{"formula": "tetragonal NbNO", "sg": "I4₁md, no. 109", "xc": "RPA@r²SCAN", "heat of formation [eV atom⁻¹]": -1.68}
{"formula": "zinc-blende CdSe", "sg": "F4̄3m, no. 216", "case": "-2.4% [111] uniaxial strain", "xc": "AM05", "mean atomic volume [A^3/atom]": 28.5, "experiment": "unstrained CdSe (P63mc): volume 28.05 Å³/atom (diffraction)"}
{"formula": "rhombohedral BaSrPdGa", "sg": "R3m, no. 160", "case": "pressure: 6 GPa", "xc": "DFT (r2SCAN)", "calculated density [g/cc]": 6.704, "avg. NN distance r_NN [angstrom]": 2.921, "minimum first-shell distance around Ga [angstrom]": 2.686, "maximum first-shell bond length around gallium [angstrom]": 2.686, "relative volume change [%]": -32.33}
{"formula": "trigonal Pd₄Se₃S₅", "sg": "P3m1, no. 156", "xc": "HSE06+D3(BJ)", "computed VBM–CBM gap [eV]": 0.00}
{"formula": "BaPbO3", "sg": "Imma", "xc": "hybrid DFT (HSE06)", "mean atomic volume [A^3/atom]": 15.5, "experiment": "volume 15.44 Å³/atom (diffraction)"}
{"formula": "CsVSe2", "sg": "C2/c", "xc": "DFT (r2SCAN)", "softest optical mode frequency at q = 0 (negative if unstable) [cm⁻¹]": 32.72}
{"formula": "cubic ScMoCr₄", "sg": "F4̄3m, no. 216", "xc": "OFR2", "mean density of states in a window of roughly ±0.2 eV centred on E_F [states/eV per atom]": 0.632}
{"formula": "NiWO4", "sg": "P2/c", "case": "+2% biaxial strain in the (001) plane, other dimensions held", "xc": "DFT (r2SCAN)", "remark": "not the ground state", "softest optical mode frequency at q = 0 (negative if unstable) [cm⁻¹]": 87.35}